* Al$_{4}$InN$_{5}$ (space group Cc, monoclinic): HSE06 hybrid DFT calculated band gap 4.13 eV; vs observed: Al0.8In0.2N (alloy, P63mc): band gap 4.44 eV (film, in the basal plane, 300 K, spectroscopic ellipsometry)
* LuAgV2Te4 (space group P21/m): r2SCAN meta-GGA bulk modulus 46 GPa